We ran r2SCANh on Au2ZnSnS4 in I-42m and found that its calculated VBM–CBM gap is 0.2 eV.
When Mo2NbSnS8 in Amm2 ([001] axis strained uniaxially by -0.8%) is calculated with HSE12, the calculated VBM–CBM gap is 0.0 eV.
When Hf3Ga2 in P4/mbm is calculated with HISS, the calculated VBM–CBM gap is 0.0 eV.
When SnPt2S2Se4 in P3m1 (under uniaxial strain of +1.5% in the [0001] direction, other dimensions fixed) is calculated with HSE06+D3(BJ), the calculated VBM–CBM gap is 0.0 eV.
When BaSb in P-6m2 is calculated with DFT (r2SCAN), the calculated VBM–CBM gap is 0.4 eV.
When Ag2InAsTe4 in I-4 is calculated with PBE0, the calculated VBM–CBM gap is 1.6 eV.
Measurements on AlAs (cubic, F-43m) find a band gap of 2.16 eV (indirect). When wurtzite AlAs is calculated with PBE0@PBE, the calculated VBM–CBM gap is 3.0 eV.
When CCl3F3Ge in C2/m ([100] axis strained uniaxially by +2%) is calculated with GW (G₀W₀@r2SCAN), the calculated VBM–CBM gap is 8.8 eV.
We ran r2SCANh on RbInAs in C2/m and found that its calculated VBM–CBM gap is 1.1 eV.
We ran optB88-vdW on BSiPN4 in R3 and found that its calculated VBM–CBM gap is 4.3 eV.
When C10H20MgO12 in P-1 is calculated with DFT (r2SCAN), the calculated VBM–CBM gap is 3.4 eV.
When CdAlF5 in Immm is calculated with DFT (LDA), the calculated VBM–CBM gap is 4.8 eV.
When Al6Se5S in P3m1 (at 0.5 GPa) is calculated with r2SCAN+D4, the calculated VBM–CBM gap is 1.5 eV.
When V2Fe3Co in P6_3/mmc is calculated with DFT-PBEsol, the calculated VBM–CBM gap is 0.0 eV.
We ran DD-RSH-CAM on RbYbO2 in R-3m (remark: 4f levels left out) and found that its calculated VBM–CBM gap is 6.7 eV.
In the lab, unstrained In3PAs2 (alloy, F-43m) shows a band gap of 0.7 eV (0 K, transmission edge and photoluminescence). When In3PAs2 in Imm2 (+1.6% biaxial strain in the (001) plane) is calculated with hybrid DFT (HSE06), the calculated VBM–CBM gap is 0.5 eV.
Measurements on unstrained RhTeCl (C2/m) find a band gap of 0.7 eV (295 K, transmission EELS excitation onset). We ran HSE06+D3 on RhTeCl in C2/m (+2.4% [001]/[010] shear strain) and found that its calculated VBM–CBM gap is 1.7 eV.
In experiments on unstrained Ga2O3 (α, corundum, R-3c), the band gap is 5.1 eV. We ran hybrid DFT (HSE06) on α-Ga2O3 in R-3c (+4.5% shear strain between [11-20] and [1-100]) and found that its calculated VBM–CBM gap is 4.5 eV.
When Rb4KNaLi2Te4 in I-42m (in the unit cell of Rb4NaAgLi2Te4) is calculated with hybrid DFT (HSE06), the calculated VBM–CBM gap is 3.1 eV.
We ran GW (G₀W₀@HSE06) on Bi3S3O2 in I4/mmm (at 4 GPa) and found that its calculated VBM–CBM gap is 0.8 eV.
When VCuAl in P4/nmm (-1.5% biaxial strain in the (100) plane) is calculated with BEEF-vdW, the calculated VBM–CBM gap is 0.0 eV.
We ran WC on SnGe2SiSe8 in P-4 (+1% biaxial strain in the (100) plane, other dimensions held) and found that its calculated VBM–CBM gap is 1.7 eV.
We ran PBEsol0 on AgNa2Cl3 in P-3m1 and found that its calculated VBM–CBM gap is 5.0 eV.
We ran hybrid DFT (HSE06) on TaTi2 in P6_3/mmc and found that its calculated VBM–CBM gap is 0.0 eV.
When CO2 in Pnma (at 3 GPa) is calculated with rVV10, the calculated VBM–CBM gap is 6.5 eV.
When SrB2PbO6 in R-3 (+3% biaxial strain parallel to (0001), zero out-of-plane strain) is calculated with r2SCANh, the calculated VBM–CBM gap is 3.1 eV.
We ran sX-LDA on Li2BeSiTe4 in P1 and found that its calculated VBM–CBM gap is 0.8 eV.
We ran DFT (LDA) on ZnCoS2 in P-4m2 and found that its calculated VBM–CBM gap is 0.0 eV.
We ran hybrid DFT (HSE06) on YScO4 in Cm and found that its calculated VBM–CBM gap is 5.4 eV.
When Sn6H16O4P2 in P-1 ((100) biaxial strain, ε = +1.5%) is calculated with optB86b-vdW, the calculated VBM–CBM gap is 2.5 eV.
Experimentally, CuWO4 (P-1) has a band gap of 2.3 eV. When triclinic CuWO4 in P-1 is calculated with WC, the calculated VBM–CBM gap is 0.0 eV.
When CS2 in P4_2/mnm ((001) biaxial strain, ε = +1.5%) is calculated with HSE06+D3, the calculated VBM–CBM gap is 4.1 eV.